Computed values

PBEsol run on bcc W finished: cell volume per atom = 16 Å³/atom; vs experiment: volume 15.85 Å³/atom (298 K, diffraction)
MACE-MPA-0 (machine-learned potential) run on BaSrHfTaO6 (F-43m, No. 216) finished: v_L (polycrystal) = 5.652 km s⁻¹, v_t (polycrystal) = 3.069 km s⁻¹, Debye temperature from elastic constants = 421.4 K
LDA run on Ti2Ga (P63/mmc, No. 194) finished: near-Fermi-level density of states (DOS, window half-width ≈ 0.2 eV) = 1.213 states/eV per atom
PBEsol run on Mg2AgCd (Fm-3m, No. 225), pressurized to 8 GPa finished: lowest Γ-point phonon frequency excluding acoustic modes (imaginary reported as negative) = 102.4 1/cm
LDA run on Ti2ZrMoC4 (C2/m), -1% biaxial strain in the (001) plane finished: near-Fermi-level density of states (DOS, window half-width ≈ 0.2 eV) = 0.327 states/eV per atom, elastic strain energy = 4.319 meV per atom, average in-plane normal stress (+ tensile, − compressive) = -6.757 GPa
PBE run on NaNO2 (Imm2, No. 44), uniaxially strained by +1.6% along [010], zero transverse strain finished: lowest Γ-point phonon frequency excluding acoustic modes (imaginary reported as negative) = 115.8 1/cm
PBE+U run on TbFeGe2O7 (C2/m, No. 12) finished: E_form = -2.5 eV atom⁻¹
CHGNet 0.3.0 (machine-learned potential) run on Zr4Al3 (P6/mmm, No. 191), biaxially strained by +1.2% in the (0001) plane finished: cell volume per atom = 20 Å³/atom